DFT results

K2NiF4-type Ca2SiO4 (I4/mmm)
functional: DFT-r2SCAN
mean atomic volume: 11 Å³ per atom
experiment: Ca2SiO4 (P21/c): volume = 12.32 Å³/atom (diffraction)

Sc₂S (P4/nmm), +1.5% biaxial strain in the (100) plane
functional: DFT-HSE06
mean atomic volume: 21 Å³ per atom

AuNiS₂ (R3̄m)
functional: DFT (LDA)
mean atomic volume: 16 Å³ per atom

AsSeI (P21/m)
functional: HSE06+D3(BJ)
mean atomic volume: 28 Å³ per atom
experiment: AsSeI (P21/c): volume = 30.09 Å³/atom (diffraction)

TiAl3 (Pm-3m), at 12 GPa
functional: DFT-PBEsol
mean atomic volume: 14 Å³ per atom

Ti₄N₄At₃Br (Fmm2)
functional: HSE06+D3(BJ)
mean atomic volume: 20 Å³ per atom

Si₆C₄SnGe (Cm)
functional: DFT-HSE06
mean atomic volume: 15 Å³ per atom

SrTaPt (P4/nmm)
functional: HSE12s
mean atomic volume: 26 Å³ per atom

Sc2HfIr2 (P-3m1), +2.25% uniaxial strain along [11-20]
functional: DFT-r2SCAN
mean atomic volume: 20 Å³ per atom

Ta₂Nb₂AsN₃ (Pmm2)
functional: MACE-MPA-0 (machine-learned potential)
remark: doubtful: it relaxed to a cell whose proportions differ from the given one's by over 8%
mean atomic volume: 13 Å³ per atom

YGaV₂O₈ (I4̄)
functional: DFT-r2SCAN
mean atomic volume: 11 Å³ per atom

CaZrPbO₅ (P1̄), +2.4% uniaxial strain along [100]
functional: r²SCAN+rVV10
mean atomic volume: 14 Å³ per atom